## Cs2Al2As2S (space group C2/m)
PBEsol results
remark: without LO-TO splitting
highest zone-center phonon frequency: 402 cm⁻¹

## cubic perovskite CaRbH<sub>3</sub>
HSE06 results
remark: without LO-TO splitting
highest zone-center phonon frequency: 1113 cm⁻¹

## tetragonal AuPt<sub>5</sub> (space group P4/mmm, no. 123)
EAM (force field) results
remark: without LO-TO splitting
highest zone-center phonon frequency: 153 cm⁻¹

## orthorhombic SrO<sub>2</sub> (space group Immm, no. 71), at 2.5 gigapascals
PBEsol results
remark: without LO-TO splitting
highest zone-center phonon frequency: 904 cm⁻¹
measured: SrO2 (I4/mmm) at ambient pressure: highest zone-centre phonon 865 cm⁻¹ (powder, Raman)

## rhombohedral InPt<sub>2</sub>Ba (space group R-3m, no. 166)
PET-OMat-S (machine-learned potential) results
remark: without LO-TO splitting
highest zone-center phonon frequency: 172 cm⁻¹

## orthorhombic Zn<sub>3</sub>S<sub>2</sub>Te (space group Imm2, no. 44)
PET-OMAD-S (machine-learned potential) results
remark: without LO-TO splitting
highest zone-center phonon frequency: 317 cm⁻¹

## InAlO3 (space group R3m), +0.5% uniaxial strain along [11-20]
r²SCAN results
remark: without LO-TO splitting
highest zone-center phonon frequency: 671 cm⁻¹

## B1 CdS, +4.5% strain along the [001] axis, no transverse cell relaxation
HSE06 results
remark: without LO-TO splitting
highest zone-center phonon frequency: 129 cm⁻¹
measured: CdS (F-43m): highest zone-centre phonon 246 cm⁻¹ (film, 4.1 nm, 100 K, in situ resonant Raman)

## tetragonal Mo<sub>2</sub>ZrHfGe<sub>2</sub> (space group I4mm, no. 107)
PBEsol results
remark: without LO-TO splitting
highest zone-center phonon frequency: 262 cm⁻¹

## rhombohedral Se (space group R-3, no. 148), at 8 gigapascals
HSE06+D3 results
remark: without LO-TO splitting
highest zone-center phonon frequency: 255 cm⁻¹
measured: Se (chain-structured selenium, P3121) at ambient pressure: highest zone-centre phonon 236 cm⁻¹ (powder, Raman spectroscopy)

## CaPdRuSi2 (space group I-4m2)
HISS results
remark: without LO-TO splitting
highest zone-center phonon frequency: 420 cm⁻¹

## hexagonal Pd<sub>2</sub>Ge (space group P-62m, no. 189), biaxially strained by +3% in the (0001) plane
r²SCAN results
remark: without LO-TO splitting
highest zone-center phonon frequency: 218 cm⁻¹

## trigonal Zn<sub>5</sub>HgMg<sub>2</sub>Te<sub>8</sub> (space group P3m1, no. 156)
r²SCAN results
remark: without LO-TO splitting
highest zone-center phonon frequency: 294 cm⁻¹

## monoclinic Sr<sub>4</sub>GeTeI<sub>2</sub> (space group P2/m, no. 10), uniaxial strain ε = +3% along [100]
PBEsol results
remark: without LO-TO splitting
highest zone-center phonon frequency: 159 cm⁻¹

## rhombohedral AgNi<sub>4</sub> (space group R-3m, no. 166), at the lattice parameters of Pd<sub>4</sub>Ag
PBEsol results
remark: without LO-TO splitting
highest zone-center phonon frequency: 189 cm⁻¹

## tetragonal Sc<sub>2</sub>InYTe<sub>2</sub> (space group P4mm, no. 99), biaxially strained by +1.6% in the (001) plane
r²SCAN results
remark: without LO-TO splitting
highest zone-center phonon frequency: 251 cm⁻¹

## orthorhombic GeO (space group Imm2, no. 44), at 4 gigapascals
optPBE-vdW results
remark: without LO-TO splitting
highest zone-center phonon frequency: 535 cm⁻¹

## CsAgPtF6 (space group P312)
PET-MAD-S 1.6+D3(BJ) (machine-learned potential) results
remark: without LO-TO splitting
highest zone-center phonon frequency: 589 cm⁻¹

## rhombohedral AlGa<sub>3</sub>P<sub>2</sub>Sb<sub>2</sub> (space group R3m, no. 160)
vdW-DF2 results
remark: without LO-TO splitting
highest zone-center phonon frequency: 390 cm⁻¹

## orthorhombic AlB<sub>3</sub>AsSb<sub>3</sub> (space group Pmm2, no. 25)
PET-OMAD-S (machine-learned potential) results
remark: without LO-TO splitting
highest zone-center phonon frequency: 606 cm⁻¹

## cubic Ga<sub>4</sub>P<sub>3</sub>Sb (space group P-43m, no. 215)
r²SCAN results
remark: without LO-TO splitting
highest zone-center phonon frequency: 342 cm⁻¹

## CClN (space group Pmmn)
rVV10 results
remark: without LO-TO splitting
highest zone-center phonon frequency: 2215 cm⁻¹
measured: highest zone-centre phonon 2210 cm⁻¹ (polycrystal, 78 K, Raman)

## tetragonal Ga<sub>4</sub>InN<sub>5</sub> (space group I-4, no. 82)
PBEsol results
remark: without LO-TO splitting
highest zone-center phonon frequency: 649 cm⁻¹

## kagome FeGe, biaxially strained by -1.5% in the (10-10) plane
r²SCAN results
remark: without LO-TO splitting
highest zone-center phonon frequency: 313 cm⁻¹
measured: unstrained FeGe (cubic B20, P213): highest zone-centre phonon 290 cm⁻¹ (single crystal, far-infrared reflectivity)

## BaIrNiCu (space group R3m), +1.6% biaxial strain in the (0001) plane, other dimensions held
PBEsol results
remark: without LO-TO splitting
highest zone-center phonon frequency: 226 cm⁻¹

## Zr4CdGa (space group I422)
r²SCAN results
remark: without LO-TO splitting
highest zone-center phonon frequency: 245 cm⁻¹

## monoclinic SiCO<sub>2</sub>Cl (space group C2/m, no. 12)
r²SCAN results
remark: without LO-TO splitting
highest zone-center phonon frequency: 1695 cm⁻¹

## trigonal HfZrS<sub>3</sub>Te (space group P3m1, no. 156)
rVV10 results
remark: without LO-TO splitting
highest zone-center phonon frequency: 311 cm⁻¹

## L10 RhV
r²SCAN results
remark: without LO-TO splitting
highest zone-center phonon frequency: 256 cm⁻¹

## M'-YTaO4 (space group P2/c), +4.5% shear strain between [010] and [100]
PBEsol results
remark: without LO-TO splitting
highest zone-center phonon frequency: 804 cm⁻¹
measured: unstrained YTaO4 (M' (modified monoclinic), P2/c): highest zone-centre phonon 818 cm⁻¹ (powder, Raman-active modes only, Raman spectroscopy)

## cubic La<sub>3</sub>CdO (space group Pm-3m, no. 221)
SevenNet-l3i5 (machine-learned potential) results
remark: without LO-TO splitting
highest zone-center phonon frequency: 259 cm⁻¹

## tetragonal ReK<sub>2</sub>RbO<sub>4</sub> (space group I-4, no. 82), biaxially strained by +0.8% in the (001) plane
PBEsol results
remark: without LO-TO splitting
highest zone-center phonon frequency: 848 cm⁻¹